Calculated properties

r²SCAN+rVV10 gives rhombohedral Li4YZnP3 (space group R3m) a theoretical density of 3.19 g cm⁻³ and a cohesive energy per atom of 3.54 eV/atom.
r²SCAN gives Be4Al4C2Se3S3 (space group Pmm2) a theoretical density of 3.30 g cm⁻³, an energy above the convex hull of competing phases of 37 meV/atom and a cohesive energy per atom of 4.65 eV/atom.
PBE0, of the electrons alone, at long wavelengths predicts that pseudowollastonite (CaSiO3) (space group C2/c) has a double refraction of 0.037 and an optical refractive index of 1.617. Measurements on CaSiO3 (wollastonite, P-1) find a refractive index of 1.632 (at 589 nm, single listed value). Measurements on CaSiO3 (wollastonite, triclinic, P-1) find a size of the birefringence of 0.014 (at 589 nm, natural mineral).
r²SCAN gives the (031) surface of Be2Ge3O8 (space group Pmn21) a γ_surf of 1.21 J/m^2.
TASK predicts that hexagonal ScAl3C3 (space group P63/mmc) has a calculated E_gap of 0.56 eV.
Boltzmann equation in r²SCAN predicts that tetragonal AlTaO4 (space group I41md) (temperature: 300) has a r2SCAN BTE lattice thermal conductivity at 300 K, averaged over x, y and z of 10.86 W/m-K, a lattice thermal conductivity along the least conductive direction at 300 K (BTE, r2SCAN) of 10.32 W/m-K, a κph anisotropy ratio (max/min, 300 K, r2SCAN-BTE) of 1.08, an average relative linewidth ⟨Γ/ω⟩ at 300 K from the r2SCAN phonon Boltzmann equation of 1.90 % and an off-diagonal share of the lattice thermal conductivity at 300 K from r2SCAN Boltzmann transport of 4.00 %. Measurements on AlTaO4 (C2/m) find a thermal conductivity of 3.9 W/(m K) (polycrystal, 94.5% dense, 298 K, laser flash with DSC heat capacity).
r²SCAN+rVV10 predicts that orthorhombic Sn2Se3(001) (space group Pnma) has a γ_surf of 0.21 J/m^2.
r²SCAN gives cubic KCuZn12 (space group Fm-3c) a shear modulus G of 50 GPa and a tensile modulus of 124 GPa.
GGA-PBEsol gives tetragonal NaBaMgGaSe4 (space group I-4) a calculated E_gap of 2.04 eV.
r²SCAN gives rhombohedral Y2Cu3Zn14(01-15) (space group R-3m) a γ_surf of 1.42 J/m^2.
r²SCAN predicts that cubic CsRu(CN)3 (space group Fm-3m) has an electronic contribution to the dielectric constant from r2SCAN of 4.09.
r²SCAN+U predicts that Mn2HF3 (space group P2/m) has a largest site-resolved magnetic moment of 4.25 Bohr magnetons, a saturation magnetization of 0.00 T and an energy gain of the FM state over the most stable alternative spin configuration of -29 meV per magnetic atom.
r²SCAN predicts that trigonal Pt3Al5Ge(10-11) (space group P3m1) has a γ_surf of 1.23 J/m^2.
crystal optics for second-harmonic generation (r²SCAN's bands, shifted to HSE06's gap) predicts that Zn2GeS4 (space group I-42m) (wavelength: 2090) has a walk-off angle along the optimal phase-matching direction at 2090 nm of 1.0 degrees, a birefringence Δn at 2090 nm of 0.041 and a minimum phase-matchable second-harmonic wavelength λSH of 765 nm.
r²SCAN predicts that tetragonal Ni4Pt (space group I4/m) has a volume per atom of 11.6 Å^3/atom.
GGA-PBEsol gives Hf2TiPt3Zn3 (space group Cmcm) a shear modulus G of 58 GPa and a tensile modulus of 156 GPa.